DFT results

1. Hf2VSi2Ge (Cmmm): r²SCAN+rVV10 heat of formation -0.36 eV per atom
2. ordered Ge0.5Si0.5C (R3m, No. 160), uniaxial strain ε = +1% along [0001]: DFT (PBEsol) computed electronic band gap 0.17 eV
3. Cd4MgSTe4 (R3m, No. 160): r²SCAN+SOC V/N 32.8 Å3/atom
4. Sc2Ni2GeSi (P-6m2, No. 187): PET-OMat-S (machine-learned potential) G_VRH 65.04 GPa, VRH-averaged elastic modulus E 164.9 GPa, elastic modulus C11 251.9 GPa, elastic modulus C12 100.5 GPa, elastic modulus C13 74.66 GPa, elastic modulus C33 130.7 GPa
5. Sr2AgCu (R3m): MACE-MPA-0 (machine-learned potential) V/N 35.2 Å3/atom
6. RbCsSc2Te4 (P-6m2, No. 187): GW (G0W0 from PBEsol) computed electronic band gap 2.02 eV
7. KNa2VO4 (I-42m, No. 121), under 2.5 GPa pressure: DD-PBE0 computed min. direct gap 7.644 eV
8. BaVNiAs2 (I-4m2, No. 119), in the unit cell of BaVNiP2: r2SCAN meta-GGA lowest optical phonon frequency at Γ (imaginary shown as negative) 100.5 cm⁻¹
9. Al2GeS (I-42d, No. 122): DFT (PBEsol) lowest optical phonon frequency at Γ (imaginary shown as negative) 87.60 cm⁻¹
10. LaAgCdSb2 (P3m1, No. 156), sheared by +3% between the [11-20] and [1-100] axes: HSE06 hybrid DFT computed electronic band gap 0.48 eV
11. CsK2Bi (Fm-3m, No. 225): r2SCAN meta-GGA (remark: without LO-TO splitting) top zone-centre optical mode 104 cm⁻¹
12. SrRuTeO6 (P312, No. 149), uniaxial strain ε = -2.4% along [0001]: DFT (PBEsol) (remark: without LO-TO splitting) top zone-centre optical mode 666 cm⁻¹
13. 3R-tungsten disulfide, sheared by +1.5% between the [1-100] and [11-20] axes: rev-vdW-DF2 (remark: without LO-TO splitting) top zone-centre optical mode 425 cm⁻¹; vs lab value: unstrained WS2 (P63/mmc): highest zone-centre phonon 438.3 cm⁻¹ (powder, 300 K, infrared reflectance)
14. potassium fluoroselenite (P2_1/m, No. 11): r2SCAN meta-GGA (remark: without LO-TO splitting) top zone-centre optical mode 908 cm⁻¹
15. α-PbO2-type germanium dioxide (Pbcn, No. 60), under biaxial strain of +1.5% in the (001) plane: r2SCAN meta-GGA (remark: without LO-TO splitting) top zone-centre optical mode 792 cm⁻¹; vs lab value: unstrained GeO2 (rutile-type, P42/mnm): highest zone-centre phonon 873 cm⁻¹ (300 K, micro-Raman spectroscopy)
16. Ca2BiI (R-3m, No. 166): DFT (PBEsol) V/N 34.4 Å3/atom
17. BaGa2S2Se2 (Cccm): r2SCAN meta-GGA heat of formation -1.35 eV per atom
18. KLi2P (R-3m): DFT (PBEsol) electron effective mass m* 0.23 m_0
19. PdCo8 (I4/mmm, No. 139): MEAM (force field) lowest optical phonon frequency at Γ (imaginary shown as negative) 150.2 cm⁻¹
20. Hf4Sn2Bi3Sb3 (Fmm2, No. 42): HSE06 hybrid DFT computed electronic band gap 0.00 eV
21. Sc3Co2Ga (P4/mmm, No. 123): DFT (PBEsol) polycrystalline shear wave velocity 3.046 km/s, θ_D from elastic constants 402.9 K
22. HgSb2Se2Cl2 (C2/m, No. 12), under biaxial strain of +0.8% in the (001) plane: DFT (PBEsol) (remark: without LO-TO splitting) top zone-centre optical mode 201 cm⁻¹
23. α-V2O5 (Pmmn), +4.5% uniaxial strain along [010]: PBE0 computed electronic band gap 4.08 eV; vs lab value: unstrained V2O5 (orthorhombic, Pmmn): optical gap 2.2 eV (single crystal, optical absorption edge)
24. HfTiMoCu (P4mm, No. 99), in the unit cell of HfTiMoPd: rSCAN density of electronic states g(E) within roughly 0.2 eV on either side of the Fermi level 0.911 states/eV per atom, mean carrier speed at the Fermi energy 3.586 10⁵ m/s
25. Cu2CdPbS2Se2 (C2, No. 5), sheared by +3.6% between the [010] and [100] axes: PET-MAD-S 1.6 (machine-learned potential) lowest optical phonon frequency at Γ (imaginary shown as negative) 57.58 cm⁻¹
26. Zr2Cu2GaAl (P-6m2): SG4 density of electronic states g(E) within roughly 0.2 eV on either side of the Fermi level 0.821 states/eV per atom
27. Ga4Al2P5Sb (P3m1, No. 156): B3PW91 V/N 21.8 Å3/atom
28. cadmium sulfide (P3_121, No. 152): HSE06 hybrid DFT (remark: doubtful) V/N 22.6 Å3/atom; vs lab value: CdS (F-43m): volume 24.81 Å³/atom (diffraction)
29. Na2TeBr4I2 (C2/m): r2SCAN meta-GGA mean Na-site bond distance (CN = 5) 3.074 Å
30. CaMg5As4 (P-3m1, No. 164), biaxially strained by -4.5% in the (10-10) plane, cell otherwise fixed: DFT (PBEsol) (remark: without LO-TO splitting) top zone-centre optical mode 314 cm⁻¹
31. CsBrF2 (P6_3/mmc, No. 194): DFT (PBEsol) V/N 30.8 Å3/atom
32. KRhF6 (R-3, No. 148), under 15 GPa pressure: r2SCAN meta-GGA magnetic moment per atom 0.25 μ_B/atom